Computed values

r²SCAN+rVV10 predicts that Li2CdSe2 (space group R3m) has an inverse effective dielectric constant (1/ε$_∞$ − 1/ε_0) for carrier cooling of 0.0820.
DFT (r2SCAN) gives tetragonal Ba$_2$YAgO$_5$ (space group P4/mmm) a volumetric mass density of 6.04 g/cm³, an energy above the convex hull of competing phases of 8 meV per atom and a cohesive energy of 5.26 eV/atom.
DFT (r2SCAN) predicts that LiRaF3 (space group Pm-3m) has a ν of the most intense IR absorption of 340 1/cm, an integrated intensity of the strongest infrared band of 697 km/mol per formula unit, a volume-normalised total infrared band strength of 20.23 km/mol per Å³, an IR intensity ratio I$_{max}$/ΣI of 51 % and a highest zone-centre vibrational wavenumber excluding the longitudinal-optical (LO) shift of 340 1/cm.
phonons alone in PBEsol, at 300 K gives tetragonal ScAu$_4$ (space group I4/m) an electron mean free path at 300 K of 19.0 nm.
DFT (r2SCAN) predicts that K2ThV2O8 (space group R-3m) has a net spin moment of 0.0 Bohr magnetons per atom.
PBEsol, at 300 K with vibrations gives orthorhombic ScNiAl$_2$ (space group Cmcm) a V(300 K) from PBEsol including phonons of 15.75 Å³ per atom.
an optimally tuned hybrid (PBE-based, with a spin-orbit correction) gives tetragonal BaAg$_2$S$_2$ (space group I4$_1$/amd) a calculated smallest vertical gap minus fundamental gap at the optimally tuned hybrid level of 0.11 eV.
r²SCAN+rVV10 gives orthorhombic K$_2$TiO$_3$ (space group Pna2$_1$) a net spin moment of 0.0 Bohr magnetons per atom.
Experimentally, Ca2N (R-3m) has a volume of 24.02 Å³/atom (298 K, diffraction). DFT (PBEsol) predicts that Ca2N (space group R-3m) has a mean atomic volume of 23 Å³ per atom.
DFT (r2SCAN) predicts that rhombohedral TlInPb$_2$ (space group R$\bar{3}$m) has a net spin moment of 0.0 Bohr magnetons per atom.
DFT (r2SCAN) gives Hf3Co2Ru (space group P-3m1) a formation energy of -0.5 eV/atom.
DFT (r2SCAN) predicts that orthorhombic TiOF (space group Pmn2$_1$) has a formation energy of -3.3 eV/atom.